Ge₂Ir₂Pd₄Si (space group Pm, No. 6)
functional: PET-OMat-S (machine-learned potential)
remark: without LO-TO splitting
top zone-centre optical mode: 358 cm-1

zinc metasilicate (space group Pnma, No. 62)
functional: rigid-ion Morse (force field)
remark: without LO-TO splitting
top zone-centre optical mode: 938 cm-1

RuSe2 (space group Pnnm)
functional: DFT-PBE
remark: without LO-TO splitting
top zone-centre optical mode: 273 cm-1

HfGeN2 (space group C2/m)
functional: PET-MAD-S 1.6 (machine-learned potential)
remark: without LO-TO splitting
top zone-centre optical mode: 822 cm-1

potassium lutetium sulfide (space group R3̄m, No. 166)
functional: DFT-PBEsol
remark: without LO-TO splitting
top zone-centre optical mode: 281 cm-1
experimental value: highest zone-centre phonon = 287 cm⁻¹ (single crystal, 300 K, Raman)

AuO₇RuV₂ (space group C2, No. 5)
functional: PET-OMat-S (machine-learned potential)
remark: without LO-TO splitting
top zone-centre optical mode: 853 cm-1

NiPt₂Ru (space group P4/mmm, No. 123), -1.2% [110] uniaxial strain
functional: DFT-PBEsol
remark: without LO-TO splitting
top zone-centre optical mode: 225 cm-1

chalcopyrite CuGaSe2 (space group I-42d), +1.6% biaxial strain in the (001) plane
functional: PET-OMAD-S (machine-learned potential)
remark: without LO-TO splitting
top zone-centre optical mode: 233 cm-1
experimental value: unstrained CuGaSe2 (I-42d): highest zone-centre phonon = 257 cm⁻¹ (polarised infrared reflectivity)

Al₂CHf₄N (space group P3̄m1, No. 164)
functional: PET-MAD-S 1.6 (machine-learned potential)
remark: without LO-TO splitting
top zone-centre optical mode: 612 cm-1

tetragonal PTO (space group P4mm, No. 99)
functional: DFT-PBE
remark: without LO-TO splitting
top zone-centre optical mode: 749 cm-1
experimental value: highest zone-centre phonon = 794 cm⁻¹ (tetragonal, single crystal, A1(LO3) mode, Raman)

CdI2-type hafnium diselenide, -1.5% [112̄0] uniaxial strain
functional: rev-vdW-DF2
remark: without LO-TO splitting
top zone-centre optical mode: 226 cm-1

CuO₂Sn, 2D form
functional: RPBE
remark: without LO-TO splitting
top zone-centre optical mode: 503 cm-1

TaSiC2 (space group P-4m2)
functional: MACE-MPA-0 (machine-learned potential)
remark: without LO-TO splitting
top zone-centre optical mode: 564 cm-1

half-Heusler TaFeSb (space group F-43m)
functional: DFT-PBE
remark: without LO-TO splitting
top zone-centre optical mode: 269 cm-1

geikielite (magnesium titanate) (space group R3̄, No. 148), at 10 GPa
functional: rigid-ion Morse (force field)
remark: without LO-TO splitting
top zone-centre optical mode: 844 cm-1
experimental value: MgTiO3 (R-3) at ambient pressure: highest zone-centre phonon = 714 cm⁻¹ (powder, 293 K, Raman spectroscopy)

Mg₂O₆TiZr (space group P4/mmm, No. 123)
functional: MACE-MPA-0 (machine-learned potential)
remark: without LO-TO splitting
top zone-centre optical mode: 860 cm-1

Bi₂Cd (space group I4/mmm, No. 139), lattice fixed to that of Bi₂Pd
functional: DFT (LDA)
remark: without LO-TO splitting
top zone-centre optical mode: 136 cm-1

Ba2SrZr3O9 (space group P-3m1)
functional: MACE-MPA-0 (machine-learned potential)
remark: without LO-TO splitting
top zone-centre optical mode: 762 cm-1

Na₉Pb₄ (space group Cmcm, No. 63)
functional: PET-OMat-S (machine-learned potential)
remark: without LO-TO splitting
top zone-centre optical mode: 166 cm-1

delafossite ScCuO2 (space group R-3m), at 6 GPa
functional: DFT-PBEsol
remark: without LO-TO splitting
top zone-centre optical mode: 724 cm-1

In₂SeTe (space group R3m, No. 160)
functional: DFT (LDA)
remark: without LO-TO splitting
top zone-centre optical mode: 214 cm-1

β-lithium aluminide (space group Fd3̄m, No. 227)
functional: DFT-r2SCAN
remark: without LO-TO splitting
top zone-centre optical mode: 368 cm-1

gallium (space group Cmce, No. 64), +2% [010] uniaxial strain
functional: PET-OMat-S (machine-learned potential)
remark: without LO-TO splitting
top zone-centre optical mode: 219 cm-1
experimental value: unstrained Ga (Cmce): highest zone-centre phonon = 246 cm⁻¹ (Raman scattering)

LaNSc₃ (space group Pm3̄m, No. 221)
functional: DFT (LDA)
remark: without LO-TO splitting
top zone-centre optical mode: 336 cm-1

O₅SnW (space group Pmc2₁, No. 26), +1% [001] uniaxial strain
functional: DFT-PBEsol
remark: without LO-TO splitting
top zone-centre optical mode: 1016 cm-1

hafnium germanate (space group Cmmm, No. 65)
functional: DFT-r2SCAN
remark: without LO-TO splitting
top zone-centre optical mode: 828 cm-1

bismuth oxyselenide (space group I4/mmm, No. 139)
functional: DFT-PBE
remark: without LO-TO splitting
top zone-centre optical mode: 417 cm-1

AgCu₃O₂ (space group R3̄m, No. 166)
functional: MACE-MPA-0+D3(BJ) (machine-learned potential)
remark: without LO-TO splitting
top zone-centre optical mode: 607 cm-1

HfZr2S6 (space group Immm)
functional: MACE-MPA-0 (machine-learned potential)
remark: without LO-TO splitting
top zone-centre optical mode: 265 cm-1

BInSb₂ (space group P4̄m2, No. 115)
functional: DFT-PBE
remark: without LO-TO splitting
top zone-centre optical mode: 469 cm-1

CHf₅N₄ (space group R3̄m, No. 166)
functional: PET-MAD-S 1.6 (machine-learned potential)
remark: without LO-TO splitting
top zone-centre optical mode: 592 cm-1

indium suboxide (space group Pn3̄m, No. 224)
functional: PET-OMAD-S (machine-learned potential)
remark: without LO-TO splitting
top zone-centre optical mode: 326 cm-1